| Crystal | Space group | System | Theory | Remark | Result | experiment |
|---|---|---|---|---|---|---|
| CdO | P42/mnm | - | PBEsol | - | B_0 95 GPa | CdO (Fm-3m): bulk modulus = 150 GPa (powder, high-pressure X-ray diffraction) |
| RuSnBa2O6 | P4/mmm | - | SevenNet-l3i5 (machine-learned potential) | - | single-crystal elastic constant C44 72.06 GPa | - |
| rhombohedral perovskite lanthanum aluminate | - | - | PBE | - | B_0 181 GPa | bulk modulus = 177 GPa (rhombohedral perovskite, XRD) |
| AlScY2O6 | P-6m2 | biaxial ε_∥ = +0.5%, (0001) plane | PBEsol | - | average volume per atom 12.6 A^3/atom | - |
| ordered Mg0.5Cd0.5ScV | Cmmm | biaxial ε_∥ = +1.6%, (001) plane | PBEsol | - | cell length a 3.851 angstrom; cell length b 14.22 angstrom; lattice parameter c 4.131 angstrom; mass density 4.822 g/cm3; mean distance to the closest neighbouring atom 2.742 angstrom; shortest V–X distance (X in the first shell) 2.562 angstrom | - |
| LuGe2TaO6 | Fm-3m | - | PBEsol | without LO-TO splitting | highest-frequency Γ mode without LO–TO splitting 913 cm⁻¹ | - |
| ScGe2SbS5 | - | two-dimensional crystal, in-plane ε_xx = ε_yy = +1% | PBEsol | - | calculated E_gap 0.85 eV | - |
| BiSbS3 | - | two-dimensional crystal | LDA | doubtful | E_vac − E_VBM 6.23 eV | - |
| RuCoNiSi6 | P3m1 | - | revPBE | - | electronic DOS in a window of about ±0.2 eV centered on the Fermi energy 0.374 states/eV per atom | - |
| TiGeO4 | Cmmm | on the lattice of SnGeO4 | HSE06 | - | calculated smallest direct gap 2.481 eV | - |
| NiCo2FeB4 | Pm | (010) biaxial strain, ε_∥ = +2%, ε_⊥ = 0 | MS2 | doubtful | electronic DOS in a window of about ±0.2 eV centered on the Fermi energy 0.260 states/eV per atom | - |
| Ti2SnPb3O9 | P-3m1 | - | SevenNet-l3i5 (machine-learned potential) | without LO-TO splitting | highest-frequency Γ mode without LO–TO splitting 769 cm⁻¹ | - |
| ordered YIn0.5Ga0.5O3 | P-6m2 | in the unit cell of Sc2InGaO6 | HSEsol | - | calculated smallest direct gap 4.674 eV | - |
| cubic cesium lead bromide | - | - | LDA | - | harmonic average of the effective mass of holes over crystal directions 0.136 m0 | CsPbBr3 (Pnma): hole mass = 0.26 m_e (angle-resolved photoelectron spectroscopy) |
| Al2BN3 | P3m1 | - | PBEsol | - | harmonic average of the effective mass of holes over crystal directions 0.826 m0 | - |
| ZrSSe | - | two-dimensional crystal | LDA | - | mean distance to the closest neighbouring atom 2.564 angstrom; z_max − z_min of the atomic positions 3.202 angstrom; cell length a 3.665 angstrom; cell length b 6.330 angstrom; average distance from the Zr site to its 6 nearest neighbors 2.597 angstrom | - |